First-principles data

formula & space group & case & lab value & functional & remark & result \\
\hline
CaPdAgPb2 & I-4m2 & - & - & DFT-PBEsol & - & N(E) within ~0.2 eV of E$_{F}$ 0.488 states/eV per atom \\
Bi1 Cd1 In1 Te1 & #160 & lattice parameters set to CdInSbTe values & - & DFT (LDA) & - & Voigt–Reuss–Hill shear modulus 15.41 GPa; E$_{Hill}$ 42.34 GPa; elastic stiffness c11 79.65 GPa; elastic stiffness c12 45.95 GPa; elastic stiffness c13 41.07 GPa; elastic stiffness c33 88.25 GPa \\
ordered Sn$_{0.25}$Si$_{0.75}$C$_{2}$ & #156 & - & - & hybrid DFT (HSE06) & - & N(E) within ~0.4 eV of E$_{F}$ 0.074 states/eV per atom \\
Cr1 Li1 O4 Rb1 & #173 & - & - & hybrid DFT (HSE06) & - & bulk modulus B$_{0}$ 29 GPa \\
Cr1 F6 Pt1 & #163 & lattice parameters set to CoPtF$_{6}$ values & - & DFT-PBEsol & - & maximum atom-resolved spin moment 2.448 μB \\
thortveitite-type In$_{2}$Si$_{2}$O$_{7}$ & - & - & volume = 11.89 Å³/atom (300 K, diffraction) & MACE-MPA-0 (machine-learned potential) & - & V/N 12 Å3/atom \\
Al2 Nb5 Ti1 & #115 & - & - & DFT (r2SCAN) & - & N(E) within ~0.2 eV of E$_{F}$ 1.425 states/eV per atom \\
Sc4Co3 & R-3m & on the lattice of Sc4Ir3 & - & DFT (LDA) & - & N(E) within ~0.2 eV of E$_{F}$ 0.710 states/eV per atom \\
C$_{10}$H$_{6}$Se$_{2}$ & #2 & +2% (001) biaxial strain, out-of-plane dimension fixed & - & rVV10 & - & total energy per atom referenced to zero strain 0.768 meV/atom; avg. in-plane stress (+ = tension) 0.525 GPa \\
F1 H7 Lu8 O8 & #160 & at 5 GPa & - & DFT (r2SCAN) & - & m$_{h}$* (harmonic average over directions) 1.216 m₀ \\
Ir1 Li1 Sn2 & #63 & - & - & DFT-PBEsol & - & N(E) within ~0.2 eV of E$_{F}$ 0.371 states/eV per atom \\
AgYIn2I6 & R3 & - & - & DFT (r2SCAN) & - & formation energy from the elements -1.0 eV atom⁻¹ \\
Bi1 Ca1 F6 & #147 & - & - & SevenNet-l3i5 (machine-learned potential) & doubtful & Voigt–Reuss–Hill shear modulus 16.25 GPa; E$_{Hill}$ 42.61 GPa; frequency of the highest optical mode at Γ in the computed cell 496.7 cm⁻¹; total energy with respect to the R$\bar{3}$-ordered phase 104.1 meV/atom; Voigt-Reuss-Hill Poisson ratio ν$_{VRH}$ 0.311; longitudinal wave speed c$_{L}$ in a polycrystal 4.252 km s⁻¹ \\
Ga1 Ni5 P1 & #123 & (100) biaxial strain, ε = +0.8% & - & r²SCAN+rVV10 & - & N(E) within ~0.2 eV of E$_{F}$ 0.169 states/eV per atom; total energy per atom referenced to zero strain 1.404 meV/atom; avg. in-plane stress (+ = tension) 2.450 GPa \\
Co4 Fe1 In5 & #123 & +1.6% [110] uniaxial strain, lateral dimensions fixed & - & DFT-PBEsol & - & calculated band gap 0.0 eV \\
Co1 Mo1 Nb1 & #8 & at 2.5 GPa & - & DFT (r2SCAN) & - & cell length a 8.048 Å; b-axis lattice constant 7.469 Å; c 6.138 Å; theoretical density 9.458 g/cm3; mean NN distance 2.535 Å; minimum first-shell distance around Mo 2.436 Å \\
NpPd2Ge2 & I4/mmm & - & - & HISS & doubtful: it relaxed to a cell whose proportions differ from the given one's by over 8% & net magnetic moment μ 0.9 μ_B/atom \\
Fe2Si & P-62m & at 1.5 GPa & - & DFT-PBEsol & - & N(E) within ~0.2 eV of E$_{F}$ 0.826 states/eV per atom; degree of spin polarisation around E$_{F}$ -29.80 %; maximum atom-resolved spin moment 1.965 μB \\
Ge2 Ni2 Ru1 Ti1 & #99 & - & - & hybrid DFT (HSE06) & without LO-TO splitting & top zone-centre optical mode 327 cm⁻¹ \\
Al3 B2 N3 P2 & #160 & - & - & MS0 & - & formation energy from the elements -0.6 eV atom⁻¹ \\
Ru3 V1 & #221 & - & - & hybrid DFT (HSE06) & - & N(E) within ~0.2 eV of E$_{F}$ 0.791 states/eV per atom; average band velocity magnitude at E$_{F}$ 6.507 10⁵ m/s \\
Ru3Si & Fm-3m & - & - & r²SCAN+rVV10 & - & formation energy from the elements 0.0 eV atom⁻¹ \\
VRh & Pmma & - & - & optB88-vdW & doubtful: it includes the strain energy of another functional's geometry & formation energy from the elements -0.4 eV atom⁻¹ \\
As1 Cl1 Cu2 & #156 & at 1.5 GPa & - & PBEsol+D3(BJ) & - & N(E) within ~0.2 eV of E$_{F}$ 0.334 states/eV per atom; average band velocity magnitude at E$_{F}$ 5.492 10⁵ m/s \\
Ge4 Ir1 Ni1 Zr2 & #6 & +1.5% strain applied along the [001] axis & - & DFT-PBEsol & - & N(E) within ~0.2 eV of E$_{F}$ 0.361 states/eV per atom; total energy per atom referenced to zero strain 1.497 meV/atom; axial stress under uniaxial loading (tensile positive) 1.812 GPa \\
Ag2 Hf1 Se3 & #12 & at 3 GPa & - & DFT-PBEsol & - & electron effective mass m* 1.64 m₀ \\
Pd1 Si1 Ti1 & #189 & - & - & optB88-vdW & - & formation energy from the elements -0.8 eV atom⁻¹ \\
Ni2 Pd5 & #12 & - & - & DFT-PBEsol & - & V/N 14 Å3/atom \\
C$_{8}$H$_{26}$Al$_{2}$N$_{4}$ & #2 & (001) biaxial strain, ε = +2% & - & rVV10 & - & electron effective mass m* 1.25 m₀ \\
Al1 In1 Se3 & #36 & - & - & r²SCAN+rVV10 & doubtful: it includes the strain energy of another functional's geometry & formation energy from the elements -0.8 eV atom⁻¹ \\
O2 Sn1 & #87 & - & O2 Sn1 (P42/mnm): volume = 11.91 Å³/atom (diffraction) & DFT (r2SCAN) & - & V/N 15 Å3/atom \\
As2 Au1 Sr1 Zn1 & #119 & - & - & DFT (r2SCAN) & - & theoretical density 7.602 g/cm3; mean NN distance 2.772 Å; cell length a 4.133 Å; c 12.78 Å; average of the 4 shortest interatomic distances from the Au site 2.636 Å \\